compound	symmetry	case	method	remark	result	experiment
layered perovskite distrontium ruthenate	I4/mmm, tetragonal	-	optB86b-vdW	-	longitudinal speed of sound 6.28 km/s; transverse speed of sound 3.34 km/s; Debye temperature 463 K	Debye temperature 410 K (calorimetric, T^3 term of the specific heat)
AgI	F-43m	on the r2SCAN+rVV10 structure	r2SCAN with spin-orbit coupling, by independent particles and with the shift to HSE06's gap, at long wavelengths	-	refractive index 2.15; birefringence 0.000	refractive index 2.2 (miersite, at 589 nm); AgI (iodyrite, P63mc): size of the birefringence 0.01 (single crystal, at 589 nm)
alpha-manganese orthosilicate	-	-	r²SCAN	-	volume 12 Å³/atom	volume 11.62 Å³/atom (diffraction)
NaSmP$_2$S$_6$	P2$_1$/c, monoclinic	-	optB86b-vdW	-	lattice constant a 11.554 Å; lattice constant b 7.306 Å; lattice constant c 11.023 Å; cell angle β 111.49 degrees	-
BaLa$_2$In$_2$S$_7$	Pbam, orthorhombic	-	optB88-vdW	-	volume 25 Å³/atom	-
FeAl	Pm-3m	-	vdW-DF-cx	-	elastic constant C33 275 GPa; elastic constant C44 149 GPa; elastic constant C66 149 GPa	-
sodium lutetium sulfide	R-3m, rhombohedral	-	vdW-DF-cx	-	volume 21 Å³/atom	volume 21.69 Å³/atom (300 K, diffraction)
Cu3Mg(OH)6Cl2	P-3m1	-	revTPSS	-	magnetic moment 0.2 μB/atom	-
YAG (YAG)	-	-	PBE0	-	bulk modulus 186 GPa	bulk modulus 185 GPa (single crystal, 295 K, from measured single-crystal elastic constants)
orthorhombic cesium lead bromide	-	-	PBEsol	of the electrons alone, at long wavelengths	refractive index 2.14; birefringence 0.0478	-
apatite calcium fluoride phosphate	-	-	r2SCAN+D3	-	formation energy -3.3 eV/atom	formation enthalpy -13744 kJ/mol for Ca10(PO4)6F2 (apatite, 298.15 K)
aluminum arsenide	-	-	rev-vdW-DF2	-	longitudinal speed of sound 5.82 km/s; transverse speed of sound 3.34 km/s; Debye temperature 384 K	longitudinal speed of sound 5.7 km/s (approximate, derived from GaAs/AlAs superlattice line frequencies with elastic model, along growth axis, Raman folded acoustic phonons), Debye temperature 416 K (single crystal)
sodium nitrite	Imm2, orthorhombic	-	revPBE+D3	-	lattice constant a 3.561 Å; lattice constant b 5.488 Å; lattice constant c 5.598 Å	a = 3.665, b = 5.358, c = 5.67 Å (diffraction, on the paper's own axes)
rock-salt niobium monocarbide	Fm-3m, cubic	-	revPBE	-	longitudinal speed of sound 8.56 km/s; transverse speed of sound 5.12 km/s; Debye temperature 746 K	Debye temperature 790 K (calorimetric, T³ term of the low-temperature heat capacity)
C15 HfV$_2$	-	-	AM05	-	spin moment of V 0.00 μB	-
hübnerite (manganese tungstate)	-	-	r2SCAN+D4	without LO-TO splitting	highest zone-center phonon 847 cm-1	highest zone-centre phonon 885 cm⁻¹ (Raman and IR spectroscopy)
bixbyite-type thulium(III) sulfide	-	-	vdW-DF-cx	4f levels left out	calculated band gap 2.1 eV	Tm2S3 (cubic): band gap 2.43 eV
zincblende magnesium sulfide	-	geometry optimized with r2SCAN	DD-RSH-CAM	-	calculated least direct gap 5.60 eV	-
scheelite-type strontium molybdate	-	-	HSE06	-	calculated least direct gap 5.41 eV	-
orthorhombic dicalcium germanide	-	geometry optimized with r2SCAN	evGW0	-	calculated least direct gap 1.04 eV	-
LiH	Fm-3m	-	PET-OMATPES (a learned potential that was trained on r2SCAN), at its own relaxed structure and not DFT's	-	formation energy -0.5 eV/atom	formation enthalpy -21.61 kcal/mol (rock-salt, 298 K)
carbon	Fd-3m, cubic	-	r2SCAN+rVV10	-	isotropic shear modulus 550 GPa; isotropic Young's modulus 1175 GPa; isotropic Poisson's ratio 0.0686; elastic constant C11 1114 GPa; elastic constant C12 124 GPa; elastic constant C13 124 GPa	shear modulus 535.7 GPa (diamond, isotropic polycrystal average), Young's modulus 1000 GPa (diamond, 298 K), Poisson's ratio 0.07 (diamond, 298 K), C11 1076 GPa (diamond, single crystal, 298 K, adiabatic), C12 125 GPa (cubic, single crystal)
fcc cesium	-	-	r²SCAN	-	lattice constant a 7.926 Å	-
calcite-type iron borate	R-3c, rhombohedral	-	rVV10	-	lattice constant a 4.671 Å; lattice constant c 14.607 Å	a = 4.626, c = 14.493 Å (rhombohedral calcite structure, single crystal)
ScAu2	I4/mmm	-	r2SCAN, corrected for spin-orbit coupling	-	formation energy -0.9 eV/atom	formation enthalpy -250.2 kJ/mol (high-temperature direct synthesis calorimetry)
Bi$_2$Fe$_4$O$_9$	Pbam, orthorhombic	-	AM05	-	volume 13 Å³/atom	volume 13.34 Å³/atom (diffraction)
rutile-type manganese(II) fluoride	-	-	HSE06	without LO-TO splitting	highest zone-center phonon 471 cm-1	highest zone-centre phonon 476 cm⁻¹ (rutile, single crystal, 298 K, B2g, highest Raman-active mode; infrared modes not listed, Raman scattering)
PtHg	P4/mmm, tetragonal	-	r²SCAN	-	longitudinal speed of sound 3.35 km/s; transverse speed of sound 1.37 km/s; Debye temperature 177 K	PtHg (phase not stated): Debye temperature 206 K (from two-phase Hg63Pt37 sample, Mössbauer recoil-free fraction)
Li$_2$In$_2$SiS$_6$	Cc, monoclinic	-	r2SCAN0	-	formation energy -1.1 eV/atom	-
Cu2ZnSnSe4	I-42m	-	HSE06+D3	-	formation energy -0.5 eV/atom	Cu2ZnSnSe4 (I-4): formation enthalpy -392 kJ/mol (calorimetry of direct synthesis from the elements)
claudetite (arsenic(III) oxide)	P2$_1$/c, monoclinic	-	BLYP	it relaxed far from the starting structure	formation energy -1.2 eV/atom	formation enthalpy -313 kcal/mol for As4O6, or -1.36 eV/atom (monoclinic, 298 K)
cubic thallium manganese chloride	-	-	r2SCAN+U+rVV10	-	formation energy -1.5 eV/atom	-